{"compound": "rhombohedral InGeSe", "space_group": "R-3m, #166", "system": "against: water", "method": "G0W0@r²SCAN", "bandgap calculated with G0W0 [eV]": 0.79}
{"compound": "orthorhombic BiGaSe₃", "space_group": "Ama2, #40", "method": "G0W0@r²SCAN", "bandgap calculated with G0W0 [eV]": 2.04}
{"compound": "monoclinic InAl₂P₃", "space_group": "Cc, #9", "method": "G0W0@r²SCAN", "bandgap calculated with G0W0 [eV]": 2.58}
{"compound": "tetragonal ordered MgTe₀.₇₅Se₀.₂₅", "space_group": "P-4m2, #115", "method": "G0W0@r²SCAN", "bandgap calculated with G0W0 [eV]": 3.95}
{"compound": "monoclinic GeS₃", "space_group": "P2₁/m, #11", "method": "G0W0@r²SCAN", "bandgap calculated with G0W0 [eV]": 1.47, "lab value": "GeS3 (amorphous): optical gap = 2.73 eV"}
{"compound": "orthorhombic bismuth sulfide", "method": "G0W0@r²SCAN", "bandgap calculated with G0W0 [eV]": 1.97, "lab value": "band gap = 1.3 eV (298 K)"}
{"compound": "monoclinic SrBe(AsO₄)F", "space_group": "Cc, #9", "method": "G0W0@r²SCAN", "bandgap calculated with G0W0 [eV]": 7.91}
{"compound": "24R-SiC", "space_group": "R3m", "method": "G0W0@r²SCAN", "bandgap calculated with G0W0 [eV]": 2.96, "lab value": "band gap = 2.73 eV (24R)"}
{"compound": "orthorhombic Mg₂ZnSeS₂", "space_group": "Cmc2₁, #36", "system": "atoms: as cut", "method": "G0W0@r²SCAN", "bandgap calculated with G0W0 [eV]": 4.62}
{"compound": "Sm2Te3", "space_group": "Pnma", "method": "G0W0@r²SCAN", "remark": "4f levels left out", "bandgap calculated with G0W0 [eV]": 0.69, "lab value": "band gap = 0.7 eV"}
{"compound": "Bi2Sn2S5", "space_group": "Pnma", "method": "G0W0@r²SCAN", "bandgap calculated with G0W0 [eV]": 1.39}
{"compound": "rhombohedral NaAsF₆ (sodium hexafluoroarsenate)", "space_group": "R-3, #148", "method": "G0W0@r²SCAN", "bandgap calculated with G0W0 [eV]": 11.56}
{"compound": "orthorhombic Ca₂Cl₃F", "space_group": "Ibam, #72", "method": "G0W0@r²SCAN", "bandgap calculated with G0W0 [eV]": 8.13}
{"compound": "tetragonal MgIn₂Te₄ (magnesium indium telluride)", "space_group": "I-4, #82", "method": "G0W0@r²SCAN", "bandgap calculated with G0W0 [eV]": 2.36}
{"compound": "monoclinic Sn₃WO₆", "space_group": "C2/c, #15", "method": "G0W0@r²SCAN", "bandgap calculated with G0W0 [eV]": 2.18}
{"compound": "ZnSb4(NH3)6S7", "space_group": "P-1", "system": "atoms: as cut", "method": "G0W0@r²SCAN", "bandgap calculated with G0W0 [eV]": 2.92}